First-principles data

magnesium nitride chloride [#166], under +4.5% shear between [11-20] and [1-100] by DFT-PBEsol → calculated lowest direct bandgap 2.223 eV
indium sodium oxide In3Na5O4 [#25] by revPBE (remark: doubtful) → electronic density of states near the Fermi level (within about 0.4 eV) 0.125 states/eV per atom
K3Mo2O7I [P63/mmc] by AM05 (remark: doubtful) → electron effective mass 3.84 m_e
zirconium tin sulfide ZrSnS4 [#65] by WC → electronic density of states near the Fermi level (within about 0.2 eV) 0.088 states/eV per atom
CdSn3O4, sheet, +2% uniaxial strain in its plane, at right angles to a shortest lattice vector by DFT (LDA) (remark: doubtful) → electron affinity 2.5 eV
ordered W0.5Mo0.5S2, two-dimensional structure by revPBE → ionization potential (IP) 5.7 eV
IrCo2Ni [P21/m] by PET-OMat-S (machine-learned potential) → formation energy from the elements 0.0 eV per atom
barium tin oxide BaSnO2 [#99] by rev-vdW-DF2 → V/N 18 A^3/atom
YPS [#12], in the Sc2Si2O7 lattice by revPBE → calculated VBM–CBM gap 5.5 eV
ordered CsCl0.25Br0.75 [#65], biaxially strained by -1.5% in the (001) plane, cell otherwise fixed by PBE+D4 → electron effective mass 0.32 m_e
In2AlPAs2 [#119] by PET-MAD-S 1.6 (machine-learned potential) → Hill shear modulus 31.09 GPa, Young's modulus E in the Hill approximation 80.24 GPa, C11 111.7 GPa, C12 29.08 GPa, C13 50.70 GPa, C33 90.50 GPa
WSe2, sheet by DFT-PBE (remark: without LO-TO splitting) → highest Γ-point phonon frequency 300 cm⁻¹
niobium tungsten sulfide NbWS4 [#8], uniaxial strain ∥ [001]: +1.6% by PBE+D3(BJ) → a 11.91 angstrom, lattice parameter b 3.220 angstrom, unit cell dimension c 5.701 angstrom, mass per unit volume 6.237 g/cm^3, average nearest-neighbour interatomic distance 2.422 angstrom, shortest W–neighbor distance in the first coordination shell 2.416 angstrom
NaScF4 [R-3m] by DFT-PBE → formation energy from the elements -3.5 eV per atom
cobalt metal [#225] by optB86b-vdW → C12 185.3 GPa, C44 154.9 GPa, maximum spin magnetic moment on a single atom 1.631 Bohr magnetons [experimental value: C12 = 160 GPa (298 K), C44 = 92 GPa (298 K); Co (cubic close-packed (fcc), nanocrystalline, Fm-3m): ordered moment = 1.8 μB (film, 21.6 nm, for Co, 300 K, SQUID magnetometry)]
Mg3Sn5O8 [P4mm] by HSEsol → calculated VBM–CBM gap 1.6 eV
beta-gallium mononitride, (001) biaxial strain, ε = +2.4% by PBE+D3(BJ)-ATM → lowest ω_opt(Γ) (< 0 if imaginary) 504.1 cm⁻¹, mean electronic dielectric constant ε∞ 6.194 [experimental value: unstrained GaN (zinc blende, F-43m): electronic permittivity = 5.35 (single crystal, 300 K)]
LuCd3 intermetallic [#225], under 3 GPa pressure by DFT-PBEsol → V/N 21 A^3/atom [experimental value: LuCd3 (Cmcm) at ambient pressure: volume = 22.39 Å³/atom (diffraction)]
tungsten titanium vanadium oxide W2TiVO8 [#71], (001) biaxial strain, ε = -1.2% by DFT-PBE (remark: not the ground state; doubtful) → strain energy per atom 6.196 meV/atom
gallium scandium aluminum nitride GaSc2Al3N6 [#38] by DFT-PBEsol → harmonic average of the effective mass of holes over crystal directions 0.456 m_e
ordered KSn0.5Ge0.5Br3 [#6] by DFT-r2SCAN (remark: doubtful) → electron effective mass 0.70 m_e
ordered Si0.5Ge0.5 [#160], (0001) biaxial strain, ε = +2.4% by Tersoff (force field) → V/N 22 A^3/atom
ordered In0.25Ga0.75Te [#156] by PBE+D3(BJ) → mass per unit volume 5.565 g/cm^3, average nearest-neighbour interatomic distance 2.629 angstrom, a 4.136 angstrom, unit cell dimension c 16.80 angstrom, average distance from the Te site to its 3 nearest neighbors 2.728 angstrom
MoTa3Co8 intermetallic [#156] by MACE-MPA-0 (machine-learned potential) → lowest ω_opt(Γ) (< 0 if imaginary) 68.04 cm⁻¹